Calculated properties

compound  symmetry  system  functional  remark  result  experiment
GaSnTe2  P4/mmm  -  PBEsol  -  min. optical phonon freq. at Γ (imag. as negative) 36.57 1/cm  -
B2 TiFe  -  -  PW91  doubtful  D(E) averaged from about 0.2 eV below to about 0.2 eV above EF 0.307 states/eV per atom  -
ScLuO3  #167  -  MACE-MPA-0 (machine-learned potential)  -  formation energy per atom -3.6 eV per atom  -
GeSi3  #11  at 4.5 GPa  PBEsol  doubtful: the gap is so narrow that the bands may be crossed or inverted  theoretical energy gap 0.1 eV  -
water  #102  -  SevenNet-l3i5+D3(BJ) (machine-learned potential)  -  ΔE relative to I41/amd 7.54 meV atom⁻¹  -
Na3Co3MnO8  #166  -  PBE+U  -  formation energy per atom -1.7 eV per atom  -
Sc2Ge2Te5  #164  -  PBE  -  hole effective mass (harmonic mean over directions) 0.643 m0  -
L12 Ni3Ge  Pm-3m  -  AM05  doubtful  D(E) averaged from about 0.2 eV below to about 0.2 eV above EF 0.487 states/eV per atom  -
GeCO4  C2  -  PBE  -  cell length a 9.138 Å; lattice constant b 5.424 Å; c-axis length 7.023 Å; mass density 2.842 g/cm³; mean nearest-neighbour distance 1.471 Å; β (conventional cell) 93.69 degrees  -
Ni3In2Sb2  #12  (001) plane strained biaxially by -1.5%  r2SCAN  -  D(E) averaged from about 0.2 eV below to about 0.2 eV above EF 0.403 states/eV per atom; strain-induced change in total energy 4.163 meV atom⁻¹; mean in-plane normal stress in the tension-positive convention -2.374 GPa  -
Zn2GeSiN4  Pc  +1% biaxial strain in the (100) plane  PET-OMat-S (machine-learned potential)  -  cell volume per atom 11 Å³/atom  -
CaAg4Sb2  R-3m  -  PBE  -  D(E) averaged from about 0.2 eV below to about 0.2 eV above EF 0.156 states/eV per atom  -
Zn2SiO4  I-42d  -  SevenNet-0+D3(BJ) (machine-learned potential)  -  cell volume per atom 12 Å³/atom  Zn2SiO4 (R-3): volume 12.52 Å³/atom (diffraction)
Fe5Mo3  #229  -  SevenNet-l3i5 (machine-learned potential)  -  cell volume per atom 13 Å³/atom  -
SiO2  P6422  -  LDA  doubtful: it includes the strain energy of another functional's geometry  formation energy per atom -3.0 eV per atom  SiO2 (phase not stated): formation enthalpy -910.9 kJ/mol (298.15 K, solid)
W3MoO12  #25  (001) plane strained biaxially by +1.5%  HSE06@PBE  -  theoretical energy gap 1.9 eV  -
MgAg2In  #225  fixed LiAg2In cell  PBEsol  -  mean nearest-neighbour distance 2.817 Å; average Mg-site bond length (8 nearest neighbors) 2.817 Å  -
CsSb2Se6  Fd-3m  at 4.5 GPa  PBE  -  D(E) averaged from about 0.4 eV below to about 0.4 eV above EF 0.462 states/eV per atom  -
Pd4GeSi3  #4  -  r2SCAN  -  average Pd-site bond length (10 nearest neighbors) 2.695 Å  -
zirconium nitride chloride  -  2D sheet, isotropic in-plane strain of -1.2%  WC  -  electron affinity χ 4.4 eV  -
HfTiN2  #123  (001) plane strained biaxially by -1.5%  PBEsol  -  εzz (z normal to the (001) plane) 0.665 %  -
NaZnP  P63mc  -  PBEsol  -  average electron effective mass 0.11 m0  -
PbZnBiCl  #187  -  rev-vdW-DF2  -  cell volume per atom 28 Å³/atom  -
Sn2Ge2SeTe3  #8  +0.75% [001] uniaxial strain  r2SCAN  -  hole effective mass (harmonic mean over directions) 0.265 m0  -